Simulation summary

In experiments on MnPSe3 (R-3), the band gap is 2.27 eV (rhombohedral van der Waals layered, optical absorption). MnPSe3 [R-3] was studied in r2SCAN0, where its computed smallest direct gap equals 3.64 eV. Measurements on GaAs (F-43m) find a band gap of 1.43 eV (sphalerite, at Γ). zinc blende gallium monoarsenide was studied in MS2, where its computed E_g equals 0.93 eV. Measurements on SrF2 (Fm-3m) find a cohesive energy of 367.1 kcal/mol, or 5.306 eV per atom. Within AFQMC, cubic strontium difluoride [Fm-3m, cubic] (geometry optimized with r2SCAN) is found to have a cohesion energy of 5.37 eV/atom. Within r2SCAN, layered caesium antimony iodide is found to have an E_f of -1.04 eV/atom. In the lab, Nb3Sn (Pm-3n) shows a Young's modulus of 130 GPa (A15, polycrystal, 300 K, reacted layer, about 1-2 at.% Cu, slightly Sn-poor, vibrating reed), a C11 of 253.8 GPa (single crystal, 300 K, ultrasonic velocity) and a C12 of 112.4 GPa (single crystal, 300 K, 24.5 at.% Sn, ultrasonic). Within PBE, A15 niobium stannide [Pm-3n, cubic] is found to have a G_iso of 30.1 GPa, a Young's modulus (isotropic average) of 85.2 GPa, a Poisson's ratio of a randomly oriented polycrystal of 0.413, a c11 of 214 GPa, a c12 of 139 GPa and a c13 of 139 GPa. rhombohedral Na3Sn2ClF6 [R-3c, rhombohedral] was studied in vdW-DF2, where its atomic volume equals 18.5 Å^3/atom. monoclinic LaVI5O16 [P21/c, monoclinic] was studied in B3LYP, where its E_f equals -0.93 eV/atom. Within r2SCANh, monoclinic Tl2CeP2S7 [P21/c, monoclinic] is found to have a net spin moment of 0.08 Bohr magnetons per atom. Experiment gives Na2SO3 (P-3) a = 5.451, c = 6.152 Å (hexagonal). Within BEEF-vdW, trigonal disodium sulfite [P-3, trigonal] is found to have a cell parameter a of 5.545 angstrom and a length of lattice vector c of 6.224 angstrom. Measurements on KNiF3 (Pm-3m) find a bulk modulus of 85.07 GPa (perovskite, 298 K, adiabatic, ultrasonic pulse). perovskite potassium trifluoronickelate [Pm-3m, cubic] was studied in MS2, where its bulk elastic modulus equals 89 GPa. tetragonal Na2Ti2As2O [I4/mmm, tetragonal] was studied in BEEF-vdW (remark: in its own antiferromagnetic order), where its net spin moment equals 0.00 Bohr magnetons per atom. When SrSiO3 (C2/c) is measured, the formation enthalpy is -390.4 kcal/mol (298 K). pseudowollastonite-type strontium metasilicate (geometry optimized with r2SCAN) was studied in RPA, where its E_f equals -3.32 eV/atom. Within PBEsol, tetragonal lanthanum copper oxytelluride [P4/nmm, tetragonal] is found to have an E_f of -1.91 eV/atom. monoclinic manganese thiophosphate [C2/m, monoclinic] was studied in vdW-DF-cx, where its E_f equals -0.42 eV/atom. hexagonal Sc3In was studied in AM05, where its E_f equals -0.32 eV/atom. Experimentally, Y3Sc2Al3O12 (Ia-3d) has a band gap of 6.0 eV (garnet, 298 K). Within G₀W₀@PBE, YSAG (yttrium scandium aluminium garnet) (geometry optimized with r2SCAN) is found to have a computed E_g of 6.77 eV.